{"compound": "In3GaN4", "space_group": "P-43m", "method": "HISS", "volume [Å³ per atom]": 14.0}
{"compound": "Au2 Hg1 S1 Se3 Sn1", "space_group": "Cm, #8", "system": "on the lattice of Ag2HgSnSSe3", "method": "PET-OMAD-S (machine-learned potential)", "remark": "without LO-TO splitting", "highest zone-center phonon frequency [cm⁻¹]": 279}
{"compound": "Hf2ZrTi3N6", "space_group": "C2/m", "method": "HSE06", "remark": "without LO-TO splitting", "highest zone-center phonon frequency [cm⁻¹]": 557}
{"compound": "Cu2 Hf3", "space_group": "I4/mmm, #139", "system": "at 4 GPa", "method": "r2SCAN+SOC", "volume [Å³ per atom]": 17.2}
{"compound": "Ba1 La1 Si2 Zn2", "space_group": "P-3m1, #164", "method": "SevenNet-l3i5 (machine-learned potential)", "bulk modulus [GPa]": 56}
{"compound": "Cd1 Cu2 Pb1 Te4", "space_group": "I-42m, #121", "method": "vdW-DF3-opt1", "remark": "doubtful: it includes the strain energy of another functional's geometry", "formation energy [eV per atom]": -0.09}
{"compound": "In2PSb", "space_group": "Cm", "method": "vdW-DF-cx", "volume [Å³ per atom]": 30.6}
{"compound": "BiNbO4", "space_group": "C2/c", "system": "+2% biaxial strain in the (001) plane", "measured": "BiNbO4 (P-1): optical gap 3.36 eV (at an unstated temperature, by diffuse reflectance, on a polycrystal)", "method": "LC-ωPBE", "theoretical smallest direct gap [eV]": 9.116, "energy relative to the unstrained cell [meV/atom]": 4.983, "mean in-plane stress, positive in tension [GPa]": 2.366}
{"compound": "Al1 Ni1 Ru1 Ti1", "space_group": "F-43m, #216", "method": "LDA", "remark": "without LO-TO splitting", "highest zone-center phonon frequency [cm⁻¹]": 333}
{"compound": "Zr4Nb4Al3Ga", "space_group": "Amm2", "method": "PET-OMAD-S (machine-learned potential)", "formation energy [eV per atom]": -0.32}
{"compound": "Pt2 Se3 Te3 Zr1", "space_group": "P3m1, #156", "method": "rVV10", "lowest optical phonon at the zone centre (negative if imaginary) [cm⁻¹]": 25.22}
{"compound": "WC-type ZrS", "method": "GFN1-xTB (tight binding)", "density of states within about 0.2 eV of the Fermi level [states/eV per atom]": 1.412, "mean Fermi velocity [10⁵ m/s]": 0.631}
{"compound": "1T-VTe2", "space_group": "P-3m1", "method": "rVV10", "lowest optical phonon at the zone centre (negative if imaginary) [cm⁻¹]": 97.88}
{"compound": "Pb1 Sn1 Te2", "space_group": "R3m, #160", "system": "-2.4% uniaxial strain along [1-100]", "method": "LDA", "volume [Å³ per atom]": 32.1}
{"compound": "CdF2", "space_group": "P42/mnm", "measured": "CdF2 (C1 (fluorite), Fm-3m): refractive index 1.56 (at 589 nm); CdF2 (Fm-3m): electronic permittivity 2.4", "method": "PBEsol", "mean electronic relative permittivity": 2.641, "long-wavelength refractive index (mean over directions)": 1.625, "birefringence (extraordinary less ordinary index)": 0.044}
{"compound": "Ag2 Ru1 W1", "space_group": "Ama2, #40", "method": "r²SCAN", "density [g/cm³]": 12.78, "mean distance to the nearest neighbour [Å]": 2.575, "lattice constant a [Å]": 4.553, "lattice constant b [Å]": 9.552, "lattice constant c [Å]": 5.981, "mean distance from the Ag site to its 12 nearest neighbours [Å]": 2.881}
{"compound": "monoclinic NiP₂", "measured": "optical gap 0.73 eV (298 K)", "method": "M06-SX", "remark": "doubtful: the k-points may have missed a band edge, or a crossing of bands", "theoretical band gap [eV]": 1.53}
{"compound": "Pt1 S3 Se1 Sn1", "space_group": "Cm, #8", "system": "+1% uniaxial strain along [001]", "method": "HSE06+D3(BJ)", "theoretical smallest direct gap [eV]": 1.865, "energy relative to the unstrained cell [meV/atom]": 0.866, "uniaxial stress, positive in tension [GPa]": 1.383}
{"compound": "I4 In2 Sr1", "space_group": "C2/m, #12", "system": "-2.4% biaxial strain in the (010) plane", "method": "rVV10", "remark": "without LO-TO splitting", "highest zone-center phonon frequency [cm⁻¹]": 138}
{"compound": "Ba2 Bi1 O6 Os1", "space_group": "R-3, #148", "system": "+1.5% uniaxial strain along [1-100]", "method": "r²SCAN", "remark": "not the ground state", "net magnetic moment [μB per atom]": 0.30}
{"compound": "LaPdGe2Si", "space_group": "I4mm", "system": "-1% biaxial strain in the (100) plane", "method": "MACE-MPA-0 (machine-learned potential)", "remark": "without LO-TO splitting", "highest zone-center phonon frequency [cm⁻¹]": 310}
{"compound": "Ba2 F2 Fe2 O1 Se2", "space_group": "I4/mmm, #139", "method": "r2SCAN+SOC", "density of states within about 0.2 eV of the Fermi level [states/eV per atom]": 0.242, "largest spin moment on one atom [μB]": 3.549, "largest orbital moment on one atom, in size [μB]": 0.055}
{"compound": "Al4 Cd1 P4 Te1", "space_group": "R3m, #160", "method": "r²SCAN", "volume [Å³ per atom]": 22.8}
{"compound": "Co1 Mn1 Ni1 Pt1", "space_group": "Pmmm, #47", "system": "+1.5% biaxial strain in the (001) plane", "method": "HSE06", "volume [Å³ per atom]": 13.8}
{"compound": "C1 N1 Ti2", "space_group": "P6₃/mmc, #194", "method": "HSE06", "theoretical band gap [eV]": 0.00}
{"compound": "ordered Sc₀.₅Al₀.₅N", "space_group": "R3m, #160", "system": "at 8 GPa", "method": "r²SCAN", "change in volume [%]": -4.250}
{"compound": "Hf1 Te4", "space_group": "P4/mcc, #124", "method": "PBEsol", "remark": "without LO-TO splitting", "highest zone-center phonon frequency [cm⁻¹]": 170}
{"compound": "I4 In1 K2 Na1", "space_group": "P2/m, #10", "system": "-0.75% uniaxial strain along [010]", "method": "PET-OMAD-S (machine-learned potential)", "volume [Å³ per atom]": 39.7}
{"compound": "Ba1 O18 Pb2 V6", "space_group": "C2, #5", "method": "HSE06", "theoretical smallest direct gap [eV]": 4.160}
{"compound": "AgAuCu2Sn8", "space_group": "I4/mmm", "method": "HSE06", "formation energy [eV per atom]": 0.05}
{"compound": "Ga3 Ru1 Sr1", "space_group": "I4mm, #107", "method": "PBEsol", "formation energy [eV per atom]": -0.31}
{"compound": "MoRuRhPt", "space_group": "Pmmm", "method": "r²SCAN", "electron-phonon coupling constant λ": 0.662, "electrons' mean free path at 300 K [nm]": 3.962}